Simulation summary

crystal & symmetry & case & theory & remark & result & experiment \\
\hline
Hf2TeSe6 & P-31m & - & evGW0@r2SCAN & - & theoretical Eg 2.12 eV & - \\
UAsSe & P4/nmm & - & optB86b-vdW & - & DOS near EF (about ±0.2 eV) 1.925 states/eV per atom; spin polarization near EF 86.53 %; maximum local spin moment 2.237 μ_B & ordered moment 1.5 μB (ZrSiS type, for U) \\
ordered Cd0.4Hg0.6S & R3m & - & DFT (r2SCAN) & - & mass per unit volume 6.333 g/cm^3; mean NN distance 2.558 Å; a 4.187 Å; lattice parameter c 51.14 Å; average distance from the S site to its 4 nearest neighbors 2.562 Å & - \\
HfNb3Si2C6 & P3m1 & constrained to the HfTi3Si2C6 lattice & DFT (r2SCAN) & - & mean NN distance 1.961 Å; average distance from the Nb site to its 4 nearest neighbors 2.047 Å & - \\
Sc6RuTe2 & P-62m & -1.5% uniaxial deformation along [1-100] & DFT (r2SCAN) & doubtful: the cells may differ in a second way, such as a distortion that only some of them made, so their differences needn't come from the stated change & DOS near EF (about ±0.2 eV) 0.888 states/eV per atom & - \\
KVCl6 & F-43m & - & DFT-PBEsol & without LO-TO splitting & highest Γ-point phonon frequency 344 1/cm & - \\
Li2CrBr4 & C2/m & +1.6% biaxial strain in (010), no Poisson relaxation & vdW-DF-C09 & - & net magnetic moment μ 0.00 μ_B/atom & - \\
CsRb2MnO4 & I-42m & under 1 GPa & AM05 & - & net magnetic moment μ 0.25 μ_B/atom & - \\
AuAg4In & Cmmm & - & hybrid DFT (HSE06) & without LO-TO splitting & highest Γ-point phonon frequency 146 1/cm & - \\
inverse perovskite LiSrH3 & Pm-3m & - & SCAN & - & volume 10.9 Å³/atom & - \\
YInAl2N4 & C2/m & - & DFT-PBEsol & - & θD from elastic constants 671.9 K & - \\
tetragonal rutile VO2 & - & [110] axis strained by +2.4%, remaining dimensions unchanged & OFR2 & - & DOS near EF (about ±0.2 eV) 0.497 states/eV per atom; spin polarization near EF 99.90 %; maximum local spin moment 1.118 μ_B & - \\
B2 TiRu & Pm-3m & - & DFT-PBEsol & - & mass per unit volume 8.761 g/cm^3; mean NN distance 2.637 Å; a 3.045 Å; average distance from the Ru site to its 8 nearest neighbors 2.637 Å & a = 3.06 Å \\
Nb6AlPb & Pm-3 & - & DFT (r2SCAN) & - & DOS near EF (about ±0.2 eV) 1.344 states/eV per atom & - \\
Hf4MoN4 & I4/m & - & DFT-PBEsol & - & volume 12.1 Å³/atom & - \\
TiMoSe4 & P2/m & - & hybrid DFT (HSE06) & - & theoretical Eg 0.00 eV & - \\
Hf6ScGaN & P3m1 & - & DFT (r2SCAN) & - & DOS near EF (about ±0.2 eV) 0.827 states/eV per atom; isotropic shear modulus μ (Hill approximation) 58.14 GPa; E_Hill 149.5 GPa; second-order elastic constant C11 188.5 GPa; second-order elastic constant C12 89.24 GPa; second-order elastic constant C13 70.05 GPa & - \\
InBi & P4/mmm & - & rSCAN & doubtful & average vF 8.842 10⁵ m/s & - \\
Sr2CoWO6 & Fm-3m & biaxial ε∥ = +1.6%, (001) plane & revTPSS & - & theoretical Eg 0.00 eV & - \\
Ag4PbBi & F-43m & - & hybrid DFT (HSE06) & - & bulk modulus 68 GPa & - \\
Ga2B6N5P3 & P3m1 & - & DFT (r2SCAN) & - & ΔHf -0.37 eV per atom & - \\
Nb2S9 & C2/c & - & HSE06+D3 & - & a 10.54 Å; b-axis length 12.39 Å; lattice parameter c 7.863 Å; mass per unit volume 3.084 g/cm^3; mean NN distance 2.145 Å; β angle of the conventional unit cell 95.71 degrees & - \\
Nb3WFe2 & P4/mmm & spins ferromagnetic & DFT-PBEsol & - & ΔHf -0.03 eV per atom & - \\
LaCoNb2O7Br & P4/mmm & - & AM05 & - & DOS near EF (about ±0.4 eV) 0.389 states/eV per atom; spin polarization near EF -75.75 %; maximum local spin moment 2.507 μ_B & - \\